{"compound": "V", "space_group": "Im-3m", "method": "PBEsol", "lattice constant a [angstrom]": 2.959, "observed": "a = 3.016 Å (diffraction)"}
{"compound": "Hg3Tl2Se4", "space_group": "C2/c, No. 15", "method": "revTPSS", "lattice constant a [angstrom]": 12.051, "b-axis lattice constant [angstrom]": 6.978, "c lattice constant [angstrom]": 13.243, "lattice angle β [deg]": 116.48}
{"compound": "vysotskite (PdS)", "method": "r²SCAN+D3", "lattice constant a [angstrom]": 6.438, "c lattice constant [angstrom]": 6.604, "observed": "a = 6.429, c = 6.608 Å (diffraction)"}
{"compound": "GaCr2C", "space_group": "P63/mmc, No. 194", "method": "LDA", "lattice constant a [angstrom]": 2.807, "c lattice constant [angstrom]": 12.259, "observed": "a = 2.885, c = 12.606 Å (295 K, powder XRD)"}
{"compound": "PtSe2", "space_group": "P-3m1, No. 164", "method": "HSE06", "remark": "it relaxed far from the starting structure", "lattice constant a [angstrom]": 3.684, "c lattice constant [angstrom]": 6.480, "observed": "a = 3.72, c = 5.06 Å (CdI2 type (C6))"}
{"compound": "rocksalt CaS", "space_group": "Fm-3m, No. 225", "method": "PBE+D3", "lattice constant a [angstrom]": 5.634, "observed": "a = 5.695 Å (powder, 298 K)"}
{"compound": "Ni3S2", "space_group": "R32", "method": "optB88-vdW", "lattice constant a [angstrom]": 5.744, "c lattice constant [angstrom]": 7.112, "observed": "a = 5.746, c = 7.134 Å (heazelwoodite, rhombohedral)"}
{"compound": "D024 Pd3Ti", "space_group": "P63/mmc, No. 194", "method": "LDA", "lattice constant a [angstrom]": 5.421, "c lattice constant [angstrom]": 8.849, "observed": "a = 5.49, c = 8.98 Å (DO24)"}
{"compound": "AlB2-type YB2", "space_group": "P6/mmm", "method": "rev-vdW-DF2", "lattice constant a [angstrom]": 3.286, "c lattice constant [angstrom]": 3.850, "observed": "a = 3.298, c = 3.843 Å (hexagonal)"}
{"compound": "Ta2K3AsSe11", "space_group": "Cc, No. 9", "method": "PBE+D3", "lattice constant a [angstrom]": 14.828, "b-axis lattice constant [angstrom]": 12.768, "c lattice constant [angstrom]": 9.812, "lattice angle β [deg]": 100.16}
{"compound": "L21 AlVMn2", "method": "BLYP", "lattice constant a [angstrom]": 5.870, "observed": "a = 5.897 Å"}
{"compound": "half-Heusler SnPtMn", "space_group": "F-43m, No. 216", "method": "vdW-DF2", "lattice constant a [angstrom]": 6.416, "observed": "a = 6.264 Å (polycrystal)"}
{"compound": "zircon-type VLuO4", "space_group": "I41/amd, No. 141", "method": "r²SCAN+rVV10", "lattice constant a [angstrom]": 6.991, "c lattice constant [angstrom]": 6.203, "observed": "a = 7.026, c = 6.231 Å (zircon)"}
{"compound": "MoOCl2", "space_group": "C2/m, No. 12", "method": "r²SCAN", "lattice constant a [angstrom]": 13.491, "b-axis lattice constant [angstrom]": 3.775, "c lattice constant [angstrom]": 6.552, "lattice angle β [deg]": 105.07, "observed": "a = 12.721, b = 3.755, c = 6.524 Å (monoclinic NbOCl2-type layered, on the paper's own axes)"}
{"compound": "AlLa", "space_group": "Cmcm, No. 63", "method": "HSE06", "lattice constant a [angstrom]": 9.457, "b-axis lattice constant [angstrom]": 7.792, "c lattice constant [angstrom]": 5.776}
{"compound": "PdAg2O2", "space_group": "Immm, No. 71", "method": "HSE06", "lattice constant a [angstrom]": 3.022, "b-axis lattice constant [angstrom]": 4.504, "c lattice constant [angstrom]": 10.264, "observed": "a = 3.008 Å (X-ray powder diffraction, on the paper's own axes)"}
{"compound": "9R-RuBaO3", "method": "vdW-DF2", "lattice constant a [angstrom]": 5.917, "c lattice constant [angstrom]": 22.290, "observed": "a = 5.747, c = 21.602 Å (9R)"}
{"compound": "monoclinic Li2CO3", "method": "r²SCAN+D3", "lattice constant a [angstrom]": 8.314, "b-axis lattice constant [angstrom]": 4.955, "c lattice constant [angstrom]": 6.040, "lattice angle β [deg]": 114.67, "observed": "a = 8.361, b = 4.977, c = 6.196 Å (298 K, neutron powder diffraction, on the paper's own axes)"}
{"compound": "Pb2VO8Se2Cl", "space_group": "P21, No. 4", "method": "vdW-DF-cx", "lattice constant a [angstrom]": 8.293, "b-axis lattice constant [angstrom]": 5.294, "c lattice constant [angstrom]": 10.627, "lattice angle β [deg]": 111.36, "observed": "a = 8.333, b = 5.317, c = 10.71 Å (single crystal, 293 K, single-crystal X-ray diffraction, on the paper's own axes)"}
{"compound": "Sc5Sn3", "space_group": "P63/mcm", "method": "HSE06", "lattice constant a [angstrom]": 8.409, "c lattice constant [angstrom]": 6.087, "observed": "a = 8.35, c = 6.055 Å (diffraction)"}
{"compound": "alpha-KHF2", "space_group": "I4/mcm, No. 140", "method": "PBE0", "lattice constant a [angstrom]": 5.688, "c lattice constant [angstrom]": 6.847, "observed": "a = 5.681, c = 6.824 Å (tetragonal)"}
{"compound": "Cs2In2(Te4O10)(TeO3)2", "space_group": "P-1", "method": "PBE+D3", "lattice constant a [angstrom]": 5.849, "b-axis lattice constant [angstrom]": 7.809, "c lattice constant [angstrom]": 11.297, "interaxial angle alpha [deg]": 79.29, "lattice angle β [deg]": 89.52, "γ [deg]": 69.39}
{"compound": "AgVO8I2", "space_group": "Pccn, No. 56", "method": "PBE+U", "lattice constant a [angstrom]": 10.790, "b-axis lattice constant [angstrom]": 19.034, "c lattice constant [angstrom]": 14.158}
{"compound": "B2 LuIr", "space_group": "Pm-3m", "method": "r²SCAN+rVV10", "lattice constant a [angstrom]": 3.321, "observed": "a = 3.33 Å (CsCl type)"}